First-principles data

[revPBE] fluorite-type LuH2 [Fm-3m]: volume = 10.8 Å³/atom [experiment: volume 10.62 Å³/atom (diffraction)]
[revPBE] corundum-type Ta2Mg4O9: volume = 11.3 Å³/atom [experiment: volume 10.82 Å³/atom (diffraction)]
[DFT (r2SCAN)] TaCaO2N [Pmc21, no. 26]: volume = 12.3 Å³/atom
[DFT (r2SCAN)] paraelectric SbSI [Pnma]: volume = 32.0 Å³/atom [experiment: volume 29.49 Å³/atom (diffraction)]
[MS2] alpha-TeO2 [P41212]: volume = 14.9 Å³/atom [experiment: volume 14.70 Å³/atom (diffraction)]
[optB86b-vdW] Cr2K3P3S12 [P21/c, no. 14] (remark: it relaxed far from the starting structure): volume = 25.5 Å³/atom [experiment: volume 25.68 Å³/atom (diffraction)]
[DFT (r2SCAN)] CsCl-type PtSc: volume = 17.7 Å³/atom [experiment: volume 17.48 Å³/atom (diffraction)]
[HSE06+D3] half-Heusler NiYSb: volume = 20.0 Å³/atom [experiment: volume 20.96 Å³/atom (diffraction)]